1. PtGe [F-43m]: rSCAN average volume per atom 21.6 Å³ per atom [observed: PtGe (Pnma): volume 16.08 Å³/atom (diffraction)]
2. Ga2AlB2N5 [Imm2]: rVV10 (remark: doubtful) reciprocal of the direction-averaged inverse hole effective mass 0.859 m0
3. rock-salt ScN [Fm-3m, cubic]: LDA (remark: without LO-TO splitting) maximum zone-center phonon frequency (no LO-TO splitting) 317 1/cm [observed: ScN (Fm-3m): highest zone-centre phonon 340.7 cm⁻¹ (film, spectroscopic ellipsometry)]
4. L10 NiFe [P4/mmm, tetragonal]: PBEsol density of electronic states g(E) within roughly 0.2 eV on either side of the Fermi level 0.636 states/eV per atom, avg. Fermi velocity v_F 4.565 10⁵ m/s, spin polarization P close to the Fermi level -31.77 %, maximum spin magnetic moment on a single atom 2.534 μB [observed: Fe0.5Ni0.5 (alloy, Fm-3m): ordered moment 2.6 μB (for Fe, neutron diffraction and magnetometry)]
5. BN [P-6m2, hexagonal]: rev-vdW-DF2 (remark: without LO-TO splitting) maximum zone-center phonon frequency (no LO-TO splitting) 1345 1/cm [observed: BN (hexagonal, AA' stacking, P63/mmc): highest zone-centre phonon 1366 cm⁻¹ (Raman spectroscopy)]
6. ZrTi₃Si₄ [Pmm2, orthorhombic]: PBEsol (remark: doubtful) density of electronic states g(E) within roughly 0.2 eV on either side of the Fermi level 0.494 states/eV per atom
7. gamma-WO₃, under 2 GPa pressure: PBE (remark: doubtful) electron effective mass 0.52 m0 [observed: WO3 (P21/c) at ambient pressure: electron mass 0.9 m_e (298 K, approximate value)]
8. Sn₂GeGa [Cm, monoclinic]: PBE+D3 lowest optical phonon frequency at Γ (imaginary shown as negative) 53.04 1/cm
9. NiCuAl₂ [P4/mmm, tetragonal]: revPBE density of electronic states g(E) within roughly 0.2 eV on either side of the Fermi level 0.223 states/eV per atom, avg. Fermi velocity v_F 9.252 10⁵ m/s
10. Ca₃PSb [Pmm2, orthorhombic], (010) plane strained biaxially by -0.75%: HSE06@PBE calculated smallest valence-to-conduction band gap at the same k-point 0.920 eV
11. Sc₂GaAlO₆ [Cm, monoclinic], uniaxially strained by -0.75% along [100]: PBEsol energy difference ΔE with respect to the unstrained lattice 0.301 meV per atom, stress along the uniaxial loading direction (positive for tension) -0.968 GPa
12. In₃GaSe₃S [P3m1, trigonal], (0001) plane strained biaxially by +3%, remaining dimensions unchanged: PBE+D3(BJ) energy difference ΔE with respect to the unstrained lattice 13.42 meV per atom, average in-plane stress (σ_xx + σ_yy)/2 (tensile > 0) 2.402 GPa
13. ZrSn3C4 [P-43m], +1% uniaxial strain along [001]: RPBE electron effective mass 0.39 m0
14. La₂LuAl₃O₉ [Cmmm, orthorhombic], under 1.5 GPa pressure: LAK electron effective mass 0.53 m0
15. WMoO6 [P4cc]: r2SCAN (remark: doubtful) electron effective mass 0.29 m0
16. Cu₂TlTe₂ [I4/mmm, tetragonal], (001) plane strained biaxially by +0.5%: PET-MAD-S 1.6 (machine-learned potential) energy difference ΔE with respect to the unstrained lattice 0.178 meV per atom, average in-plane stress (σ_xx + σ_yy)/2 (tensile > 0) 0.228 GPa
17. KLaHf2O6 [P4/mmm]: r2SCAN+D3(BJ)-ATM C33 376.9 GPa, C44 80.01 GPa, polycrystalline Poisson's ratio ν (Hill average) 0.267, longitudinal acoustic velocity (polycrystalline average) 6.415 km/s, transverse elastic wave velocity in the polycrystal 3.615 km/s, Debye temperature Θ_D from the average sound velocity 499.7 K
18. Au2AgPd [P-6m2]: SevenNet-l3i5 (machine-learned potential) (remark: without LO-TO splitting) maximum zone-center phonon frequency (no LO-TO splitting) 165 1/cm
19. CoAl [R-3m], +1% biaxial strain in the (0001) plane: PBEsol out-of-plane strain normal to (0001) -0.540 %
20. 2H-PbI₂, (0001) plane strained biaxially by +3%, remaining dimensions unchanged: rev-vdW-DF2 lowest optical phonon frequency at Γ (imaginary shown as negative) 52.83 1/cm
21. SnGe [Fmmm, orthorhombic]: PBE d_max from Sn to its first coordination shell 3.295 Å
22. Ca₃ZnSe₄ [Pm-3m, cubic]: PBEsol G_H 32.26 GPa, aggregate Young's modulus Y (VRH) 80.96 GPa, C11 118.5 GPa, C12 23.23 GPa, C44 24.75 GPa, polycrystalline Poisson's ratio ν (Hill average) 0.255
23. CdI2-type MgI₂, (0001) plane strained biaxially by +0.8%: HSE03 calculated smallest valence-to-conduction band gap at the same k-point 4.375 eV
24. akimotoite (MgSiO3) [R-3]: PBEsol calculated E_gap 6.02 eV [observed: MgSiO3 (enstatite, Pbca): band gap 8.8 eV (300 K, normal-incidence specular reflectance)]